Compound  Symmetry  Case  expt.  Functional  Result
K$_{2}$TlAsCl$_{6}$  R3  -  -  MACE-MPA-0 (machine-learned potential)  elastic constant C$_{44}$ 6.55 GPa; ν (Hill average) 0.311; polycrystalline P-wave velocity 2.628 km s⁻¹; polycrystalline shear wave velocity 1.377 km s⁻¹; elastic-constant Debye temperature T$_{D}$ 142.6 K
Ga4In2PSb5  P3m1  -  -  MACE-MPA-0 (machine-learned potential)  elastic constant C$_{44}$ 18.93 GPa; ν (Hill average) 0.297; Vickers hardness (empirical model) 3.317 GPa; polycrystalline P-wave velocity 3.804 km s⁻¹; polycrystalline shear wave velocity 2.046 km s⁻¹; elastic-constant Debye temperature T$_{D}$ 218.2 K
ordered HfTa$_{0.5}$Nb$_{0.5}$C$_{2}$  I4/mmm  -  -  PET-OMat-S (machine-learned potential)  elastic constant C$_{44}$ 163.0 GPa; ν (Hill average) 0.214; polycrystalline P-wave velocity 6.570 km s⁻¹; polycrystalline shear wave velocity 3.963 km s⁻¹; elastic-constant Debye temperature T$_{D}$ 572.0 K
Na$_{2}$SrPbBr$_{6}$  R3  -  -  PET-OMat-S (machine-learned potential)  elastic constant C$_{44}$ 8.24 GPa; ν (Hill average) 0.327; polycrystalline P-wave velocity 2.628 km s⁻¹; polycrystalline shear wave velocity 1.333 km s⁻¹; elastic-constant Debye temperature T$_{D}$ 136.1 K
LiSnP  R-3m  -  -  SevenNet-0 (machine-learned potential)  elastic constant C$_{44}$ 14.53 GPa; ν (Hill average) 0.293; polycrystalline P-wave velocity 4.069 km s⁻¹; polycrystalline shear wave velocity 2.202 km s⁻¹; elastic-constant Debye temperature T$_{D}$ 264.9 K
MgTaPt$_{2}$  P4/mmm  -  -  PET-OMAD-S (machine-learned potential)  elastic constant C$_{44}$ 105.0 GPa; ν (Hill average) 0.288; polycrystalline P-wave velocity 4.155 km s⁻¹; polycrystalline shear wave velocity 2.266 km s⁻¹; elastic-constant Debye temperature T$_{D}$ 300.5 K
B2 ScZn  Pm$\bar{3}$m  -  -  LDA  elastic constant C$_{44}$ 76.28 GPa; ν (Hill average) 0.273; polycrystalline P-wave velocity 5.439 km s⁻¹; polycrystalline shear wave velocity 3.038 km s⁻¹; elastic-constant Debye temperature T$_{D}$ 389.8 K
Sc$_{2}$GeSe$_{4}$  R$\bar{3}$m  -  -  PET-OMat-S+D3(BJ) (machine-learned potential)  elastic constant C$_{44}$ 5.98 GPa; ν (Hill average) 0.312
Ni$_{3}$In$_{2}$Bi  P$\bar{6}$m2  -  -  HSE06  elastic constant C$_{44}$ 44.09 GPa; ν (Hill average) 0.312; polycrystalline P-wave velocity 4.243 km s⁻¹; polycrystalline shear wave velocity 2.217 km s⁻¹; elastic-constant Debye temperature T$_{D}$ 283.5 K
MoSi$_{3}$C$_{4}$  P3m1  -  -  MACE-MPA-0 (machine-learned potential)  elastic constant C$_{44}$ 95.86 GPa; ν (Hill average) 0.245; polycrystalline P-wave velocity 8.959 km s⁻¹; polycrystalline shear wave velocity 5.207 km s⁻¹; elastic-constant Debye temperature T$_{D}$ 773.1 K
TiNb2CN2  P-3m1  -  -  PET-OMAD-S (machine-learned potential)  elastic constant C$_{44}$ 174.7 GPa; ν (Hill average) 0.293; polycrystalline P-wave velocity 7.870 km s⁻¹; polycrystalline shear wave velocity 4.259 km s⁻¹; elastic-constant Debye temperature T$_{D}$ 649.6 K
ordered In$_{1.5}$Al$_{0.5}$O$_{3}$  R$\bar{3}$  -  -  MACE-MPA-0 (machine-learned potential)  elastic constant C$_{44}$ 66.50 GPa; ν (Hill average) 0.310; polycrystalline P-wave velocity 6.270 km s⁻¹; polycrystalline shear wave velocity 3.293 km s⁻¹; elastic-constant Debye temperature T$_{D}$ 475.7 K
Cu$_{2}$Si  Fm$\bar{3}$m  -  -  HSE06  elastic constant C$_{44}$ 41.50 GPa; ν (Hill average) 0.365; polycrystalline P-wave velocity 5.076 km s⁻¹; polycrystalline shear wave velocity 2.340 km s⁻¹; elastic-constant Debye temperature T$_{D}$ 324.6 K
Pb$_{4}$CdSnS$_{6}$  P$\bar{3}$m1  -  -  PET-MAD-S 1.6 (machine-learned potential)  elastic constant C$_{44}$ 34.67 GPa; ν (Hill average) 0.322; polycrystalline P-wave velocity 3.625 km s⁻¹; polycrystalline shear wave velocity 1.858 km s⁻¹; elastic-constant Debye temperature T$_{D}$ 211.3 K
ZrRhBi  F$\bar{4}$3m  -  -  BLYP  elastic constant C$_{44}$ 43.62 GPa; ν (Hill average) 0.323; polycrystalline P-wave velocity 4.240 km s⁻¹; polycrystalline shear wave velocity 2.171 km s⁻¹; elastic-constant Debye temperature T$_{D}$ 252.1 K
TiWAu  P$\bar{3}$m1  -  -  PET-OMAD-S (machine-learned potential)  elastic constant C$_{44}$ 51.57 GPa; ν (Hill average) 0.386; polycrystalline P-wave velocity 4.128 km s⁻¹; polycrystalline shear wave velocity 1.777 km s⁻¹; elastic-constant Debye temperature T$_{D}$ 237.6 K
Rb$_{3}$SbTe$_{3}$  R3m  -  -  MACE-MPA-0 (machine-learned potential)  elastic constant C$_{44}$ 5.27 GPa; ν (Hill average) 0.276; polycrystalline P-wave velocity 2.096 km s⁻¹; polycrystalline shear wave velocity 1.166 km s⁻¹; elastic-constant Debye temperature T$_{D}$ 108.5 K
Hg$_{6}$S$_{3}$Se$_{2}$Te  P$\bar{4}$m2  -  -  PBEsol  elastic constant C$_{44}$ 15.92 GPa; ν (Hill average) 0.387; polycrystalline P-wave velocity 3.002 km s⁻¹; polycrystalline shear wave velocity 1.288 km s⁻¹; elastic-constant Debye temperature T$_{D}$ 142.8 K
Hf$_{3}$ScAg$_{4}$  I4mm  -  -  MACE-MPA-0 (machine-learned potential)  elastic constant C$_{44}$ 76.80 GPa; ν (Hill average) 0.309; polycrystalline P-wave velocity 4.056 km s⁻¹; polycrystalline shear wave velocity 2.131 km s⁻¹; elastic-constant Debye temperature T$_{D}$ 263.4 K
CsLaMo2O8  P-3m1  -  -  MACE-MPA-0 (machine-learned potential)  elastic constant C$_{44}$ 15.29 GPa; ν (Hill average) 0.248; polycrystalline P-wave velocity 3.428 km s⁻¹; polycrystalline shear wave velocity 1.984 km s⁻¹; elastic-constant Debye temperature T$_{D}$ 226.0 K
Pb3SnSe2Te2  R3m  -  -  PET-MAD-S 1.6 (machine-learned potential)  elastic constant C$_{44}$ 32.45 GPa; ν (Hill average) 0.285; polycrystalline P-wave velocity 3.012 km s⁻¹; polycrystalline shear wave velocity 1.652 km s⁻¹; elastic-constant Debye temperature T$_{D}$ 173.0 K
CGe$_{2}$Si$_{2}$  R3m  -  -  PET-OMAD-S (machine-learned potential)  elastic constant C$_{44}$ 44.23 GPa; ν (Hill average) 0.281; Vickers hardness (empirical model) 7.682 GPa; polycrystalline P-wave velocity 6.256 km s⁻¹; polycrystalline shear wave velocity 3.454 km s⁻¹; elastic-constant Debye temperature T$_{D}$ 449.0 K
Te  P3121  at 1.5 GPa  Te (P3121) at ambient pressure: C44 31.3 GPa (single crystal, 295 K, sound velocity), longitudinal speed of sound 2610 m/s, Debye temperature 153 K (low temperature limit); Te (P3221) at ambient pressure: transverse speed of sound 1.41 km/s (polycrystal, 98% dense, ultrasonic pulse-echo); Te (hexagonal, P3121) at ambient pressure: Poisson's ratio 0.33  PBEsol  elastic constant C$_{44}$ 55.44 GPa; ν (Hill average) 0.253; polycrystalline P-wave velocity 3.512 km s⁻¹; polycrystalline shear wave velocity 2.021 km s⁻¹; elastic-constant Debye temperature T$_{D}$ 213.1 K
Y$_{3}$Pd$_{2}$Ga  P4/mmm  -  -  PET-OMat-S (machine-learned potential)  elastic constant C$_{44}$ 35.19 GPa; ν (Hill average) 0.314; polycrystalline P-wave velocity 4.218 km s⁻¹; polycrystalline shear wave velocity 2.196 km s⁻¹; elastic-constant Debye temperature T$_{D}$ 260.4 K